Calculated properties

Crystal, Space group, Case, experiment, Theory, Remark, Result
SiC, Cm, -0.8% uniaxial strain along [010], unstrained SiC (R3m): volume 10.33 Å³/atom (diffraction), DFT-PBE, -, volume 10.9 Å³/atom
TiPO4, "Cmcm, no. 63", (010) in-plane biaxial strain of -1%, "TiPO4 (Cmcm): a = 5.298, b = 7.911, c = 6.347 Å (X-ray diffraction, on the paper's own axes)", DFT-PBEsol, -, lattice constant a 5.427 Å; lattice constant b 8.106 Å; lattice constant c 5.763 Å; density 3.743 g/cm³; mean distance to the nearest neighbour 1.619 Å; shortest distance from O to its first shell of neighbours 1.531 Å
PbSrHf2O6, "Fm-3m, no. 225", -, -, SevenNet-l3i5+D3(BJ) (machine-learned potential), -, volume 14.1 Å³/atom
Cd2Ta2O7, "Fd-3m, no. 227", -, -, TPSS, doubtful, hole mass (harmonic mean over directions) 1.628 m_e
Y7AlN8, "Cm, no. 8", -, -, MACE-MPA-0+D3(BJ) (machine-learned potential), -, shear modulus (Hill average) 52.66 GPa; Young's modulus (Hill average) 137.2 GPa; Poisson's ratio (Hill average) 0.302; longitudinal speed of sound in a polycrystal 6.155 km/s; transverse speed of sound in a polycrystal 3.276 km/s; elastic Debye temperature 431.6 K
MoAsI, "Pnma, no. 62", -, -, PBE+D3(BJ), -, lattice constant a 6.321 Å; lattice constant b 3.414 Å; lattice constant c 12.32 Å; density 7.437 g/cm³; mean distance to the nearest neighbour 2.620 Å; shortest distance from As to its first shell of neighbours 2.580 Å
TaReS2Se2, "P3m1, no. 156", -, -, TPSS, doubtful: it includes the strain energy of another functional's geometry, formation energy -0.54 eV/atom
As2Se3, -, "2D form, with the lattice vectors of As2S3", -, DFT-PBE, -, mean electron effective mass 0.93 m_e
PbCl2, -, 2D form, -, DFT-PBEsol, -, mean distance to the nearest neighbour 2.893 Å; height between the outermost atoms 2.989 Å; lattice constant a 4.290 Å; mean distance from the Cl site to its 3 nearest neighbours 2.893 Å
In2Ga2N3As, P3m1, at 3 GPa, -, DFT (LDA), "doubtful: the k-mesh, or the interpolation on it, may be too coarse", density of states within about 0.2 eV of the Fermi level 0.206 states/eV per atom
Ba3ZrTi2O9, "Cmm2, no. 35", -, -, SevenNet-0 (machine-learned potential), -, formation energy -3.18 eV/atom
FeLi3, Pm-3m, -, -, DFT-PBE, -, density 2.080 g/cm³; mean distance to the nearest neighbour 2.787 Å; lattice constant a 3.941 Å; mean distance from the Li site to its 12 nearest neighbours 2.787 Å
willemite-II Si3N4, "I-43d, no. 220", [001]–[110] shear strain: +2.25%, "Si3N4 (amorphous): electron mass 0.5 m_e (film, approximate value)", r²SCAN+D4, doubtful, mean electron effective mass 0.80 m_e
MgZnO2, "P3m1, no. 156", -, -, rigid-ion Morse (force field), -, bulk modulus 134 GPa
TaGa3, "I4/mmm, no. 139", -, -, DFT-PBEsol, without LO-TO splitting, highest zone-center phonon frequency 227 cm-1
fluorite-type CuAl2, Fm-3m, -, "CuAl2 (I4/mcm): Poisson's ratio 0.34 (4.2 K, ultrasonic pulse-echo), Debye temperature 402 K (single crystal, from elastic constants, pulse-echo-overlap elastic constants at 4.2 K)", DFT-PBEsol, -, elastic constant C44 65.52 GPa; Poisson's ratio (Hill average) 0.261; longitudinal speed of sound in a polycrystal 6.630 km/s; transverse speed of sound in a polycrystal 3.773 km/s; elastic Debye temperature 498.8 K